Calculations on AlBAs₂ in R3m, #160 (external pressure of 20 GPa) with DFT-PBEsol (remark: without LO-TO splitting) yield a highest-frequency Γ mode without LO–TO splitting of 706 1/cm.
With DFT-PBEsol, we obtain for antifluorite Li₂S in Fm3̄m, #225 (+3% shear, axes [110] and [001]) (remark: without LO-TO splitting) a highest-frequency Γ mode without LO–TO splitting of 390 1/cm. As measured, unstrained Li2S (Fm-3m) has a highest zone-centre phonon of 373 cm⁻¹ (powder, Raman spectroscopy).
With DFT-PBE, we obtain for rock-salt RbBr (remark: without LO-TO splitting) a highest-frequency Γ mode without LO–TO splitting of 76 1/cm. In the lab, RbBr (Fm-3m) shows a highest zone-centre phonon of 88 cm⁻¹ (film, far-infrared transmission).
With DFT-PBEsol, we obtain for GaBAs₂ in R3m, #160 (+3% uniaxial deformation along [0001]) (remark: without LO-TO splitting) a highest-frequency Γ mode without LO–TO splitting of 603 1/cm.
Calculations on AlB2-type NbB₂ with PET-OMAD-S (machine-learned potential) (remark: without LO-TO splitting) yield a highest-frequency Γ mode without LO–TO splitting of 764 1/cm.
Calculations on Al₂BAs₃ in I4̄m2, #119 with DFT-PBEsol (remark: without LO-TO splitting) yield a highest-frequency Γ mode without LO–TO splitting of 581 1/cm.
Calculations on the Ir-Pt-Ag compound IrPtAg₂ in P4/mmm, #123 with DFT-PBEsol (remark: without LO-TO splitting) yield a highest-frequency Γ mode without LO–TO splitting of 192 1/cm.
Calculations on HfTiCAs in P4/mmm, #123 with DFT-PBEsol (remark: without LO-TO splitting) yield a highest-frequency Γ mode without LO–TO splitting of 484 1/cm.
With SevenNet-0 (machine-learned potential), we obtain for hafnium vanadium boride (HfVB₂) in P4/mmm, #123 (remark: without LO-TO splitting) a highest-frequency Γ mode without LO–TO splitting of 544 1/cm.
With optB88-vdW, we obtain for antifluorite Li₂Te (remark: without LO-TO splitting) a highest-frequency Γ mode without LO–TO splitting of 323 1/cm.
Calculations on marcasite FeS2 in Pnnm (at 15 GPa) with DFT-PBEsol (remark: without LO-TO splitting) yield a highest-frequency Γ mode without LO–TO splitting of 533 1/cm. As measured, FeS2 (Pnnm) at ambient pressure has a highest zone-centre phonon of 455 cm⁻¹ (Raman scattering).
With DFT-PBE, we obtain for hcp Re in P63/mmc (+1.2% biaxial strain in the (0001) plane) (remark: without LO-TO splitting) a highest-frequency Γ mode without LO–TO splitting of 102 1/cm.
Calculations on nickel silicide (Ni₃Si) in Pm3̄m, #221 (+1.6% strain along [111], no Poisson relaxation) with DFT-PBEsol (remark: without LO-TO splitting) yield a highest-frequency Γ mode without LO–TO splitting of 330 1/cm.
With PET-OMat-S (machine-learned potential), we obtain for W2NbCN2 in P3m1 (remark: without LO-TO splitting) a highest-frequency Γ mode without LO–TO splitting of 694 1/cm.
Calculations on silver subfluoride (Ag₂F) in P3̄m1, #164 with PET-OMAD-S (machine-learned potential) (remark: without LO-TO splitting) yield a highest-frequency Γ mode without LO–TO splitting of 263 1/cm.
With PET-OMat-S (machine-learned potential), we obtain for SrCAs₂ in R3̄m, #166 (remark: without LO-TO splitting) a highest-frequency Γ mode without LO–TO splitting of 1074 1/cm.
With PBEsol+D3(BJ), we obtain for magnesium silicide (Mg₂Si) in Fm3̄m, #225 ((001)-plane biaxial strain: -1.5%) (remark: without LO-TO splitting) a highest-frequency Γ mode without LO–TO splitting of 317 1/cm. As measured, unstrained Mg2Si (Fm-3m) has a highest zone-centre phonon of 266.9 cm⁻¹ (300 K, infrared-active TO mode).
With DFT-PBEsol, we obtain for 4H diamond (C) in P6₃/mmc, #194 (remark: without LO-TO splitting) a highest-frequency Γ mode without LO–TO splitting of 1316 1/cm. When C (diamond, Fd-3m) is measured, the highest zone-centre phonon is 1332 cm⁻¹ (single crystal, T2g, Raman).
Calculations on defect chalcopyrite Al₂ZnSe₄ with PET-OMAD-S (machine-learned potential) (remark: without LO-TO splitting) yield a highest-frequency Γ mode without LO–TO splitting of 374 1/cm.
Calculations on NaCl-type ScSb ((110) biaxial strain, ε∥ = +1%, ε⊥ = 0) with DFT-PBEsol (remark: without LO-TO splitting) yield a highest-frequency Γ mode without LO–TO splitting of 216 1/cm.
Calculations on GaAl2PAs2 in Cm with PET-OMAD-S (machine-learned potential) (remark: without LO-TO splitting) yield a highest-frequency Γ mode without LO–TO splitting of 410 1/cm.
With DFT-PBEsol, we obtain for B1 KI (remark: without LO-TO splitting) a highest-frequency Γ mode without LO–TO splitting of 99 1/cm. Experimentally, KI (Fm-3m) has a highest zone-centre phonon of 101 cm⁻¹ (film, far-infrared transmission).
With DFT-PBEsol, we obtain for cubic perovskite TaKO₃ ((001)-plane biaxial strain: -2.4%) (remark: without LO-TO splitting) a highest-frequency Γ mode without LO–TO splitting of 630 1/cm. In experiments on unstrained TaKO3 (cubic perovskite, Pm-3m), the highest zone-centre phonon is 838 cm⁻¹ (232 K, infrared reflectance).
With DFT-PBEsol, we obtain for cubic HgF₂ (external pressure of 3 GPa) (remark: without LO-TO splitting) a highest-frequency Γ mode without LO–TO splitting of 253 1/cm.
With DFT-PBEsol, we obtain for YPd2Si2 in I4/mmm (remark: without LO-TO splitting) a highest-frequency Γ mode without LO–TO splitting of 453 1/cm.
With DFT-PBEsol, we obtain for L12 Pt₃Sc in Pm3̄m, #221 (+4.5% strain along [001], no Poisson relaxation) (remark: without LO-TO splitting) a highest-frequency Γ mode without LO–TO splitting of 213 1/cm.
Calculations on rock-salt YS (+1% uniaxial deformation along [110]) with DFT-r2SCAN (remark: without LO-TO splitting) yield a highest-frequency Γ mode without LO–TO splitting of 291 1/cm.
With DFT-PBE, we obtain for Zn₂HgSe₂Te in P3m1, #156 (remark: without LO-TO splitting) a highest-frequency Γ mode without LO–TO splitting of 212 1/cm.
With PET-OMAD-S (machine-learned potential), we obtain for In2GaAlN4 in P-42m (remark: without LO-TO splitting) a highest-frequency Γ mode without LO–TO splitting of 641 1/cm.
Calculations on α-Pt₂Si (external pressure of 1.5 GPa) with DFT-PBEsol (remark: without LO-TO splitting) yield a highest-frequency Γ mode without LO–TO splitting of 346 1/cm.
Calculations on potassium thallium oxide (KTlO₂) in R3̄m, #166 with DFT-PBEsol (remark: without LO-TO splitting) yield a highest-frequency Γ mode without LO–TO splitting of 415 1/cm.
Calculations on the Cu-Al compound CuAl₅ in P2/m, #10 with DFT-r2SCAN (remark: without LO-TO splitting) yield a highest-frequency Γ mode without LO–TO splitting of 360 1/cm.